DFT results

Formula	Space group	Case	measured	Functional	Remark	Result
Pd3CoSi4	Pm	(001) in-plane biaxial strain of +2.4%	-	GGA-PBEsol	-	first-shell Si bond distance (max.) 2.950 Å; strain component in the direction normal to (001) -2.337 %
Ga2SeS	P-3m1	-	-	GGA-PBE	-	calculated direct band gap 1.209 eV
NiCrCdO4	Cmcm	-	-	PBE+U	-	net magnetization 0.0 Bohr magnetons per atom
Na6MnO4	P63mc	-	-	HSE	-	largest on-site spin moment 3.858 Bohr magnetons
Ga2PAs	P3m1	-	-	PET-OMat-S (machine-learned potential)	-	bulk elastic modulus 66 GPa
fcc Ca	Fm-3m	-	density = 1.54 g/cm³ (given as relative density), a = 5.582 Å (fcc)	GGA-PBE	-	density ρ 1.577 g/cm³; mean nearest-neighbour distance 3.908 Å; unit cell dimension a 5.527 Å; mean bond length between the Ca site and its 12 nearest neighbours 3.908 Å
CdZn3Se4	Pmm2	+3.6% biaxial strain in the (100) plane	-	GLLB-SC	-	hole effective mass (harmonic mean over directions) 0.256 m0
SiGe	P3m1	-	-	GGA-PBEsol	-	bulk elastic modulus 81 GPa
TiMg2GeO6	R3	at 5 GPa	-	GGA-PBEsol	-	electron band mass 1.42 m0
Cd4SrBaSi4	Cm	(001) in-plane biaxial strain of +3%	-	GGA-PBEsol	-	calculated band-gap energy 0.0 eV
BiSb	P4/mmm	starting from the Pm structure	-	GGA-PBEsol	doubtful	average electron speed at the Fermi level 13.09 10⁵ m/s
NbTaAsP	Imm2	-	-	TPSS	-	density of states N(E) averaged over approximately E_F ± 0.2 eV 0.147 states/eV per atom
TaSbO5	Pm	-	-	GGA-PBE	-	formation energy -2.0 eV/atom
Sn2W2S7Se	Pm	-	-	PBE+D3(BJ)	-	mean bond length between the W site and its 6 nearest neighbours 2.428 Å
h-MgO	-	(11-20) in-plane biaxial strain of -2.4%	unstrained MgO (rocksalt, Fm-3m): highest zone-centre phonon = 401 cm⁻¹ (powder, IR absorption)	SCAN	without LO-TO splitting	highest Γ-point phonon frequency 608 cm^-1
NiO	R-3m	+3% biaxial strain parallel to (0001), zero out-of-plane strain	-	BLYP	-	net magnetization 0.0 Bohr magnetons per atom
TaNiGe2	I4/mmm	-	-	GGA-PBEsol	-	density ρ 10.97 g/cm³; mean nearest-neighbour distance 2.651 Å; unit cell dimension a 3.749 Å; c lattice constant 8.286 Å; mean bond length between the Ge site and its 12 nearest neighbours 2.746 Å
FeMg2B6	C2/m	-	-	GGA-PBE	-	mean bond length between the Fe site and its 12 nearest neighbours 2.402 Å
AlTlH4	C2/c	-	-	WC	-	hole effective mass (harmonic mean over directions) 0.473 m0
NbBiPb2O6	Amm2	-	-	r²SCAN	-	unit cell dimension a 8.037 Å; cell parameter along the b axis 6.402 Å; c lattice constant 6.606 Å; density ρ 7.937 g/cm³; mean nearest-neighbour distance 2.064 Å; shortest Nb–X distance (X in the first shell) 1.824 Å
Mn9Y4O17	P1	-	-	PBE+U	-	formation energy -2.7 eV/atom
BiYTe2	P3m1	[1-100]–[0001] shear strain: +5.4%	-	PBE+D3(BJ)	doubtful	density of states N(E) averaged over approximately E_F ± 0.4 eV 0.503 states/eV per atom
Mg2SSe	P-4m2	-	-	GGA-PBEsol	-	unit cell dimension a 4.099 Å; c lattice constant 5.784 Å; density ρ 2.728 g/cm³; mean nearest-neighbour distance 2.487 Å; shortest Se–X distance (X in the first shell) 2.553 Å; first-shell Se bond distance (max.) 2.553 Å
ScGaO3	R32	-	-	GW (G0W0@PBE)	-	calculated direct band gap 5.768 eV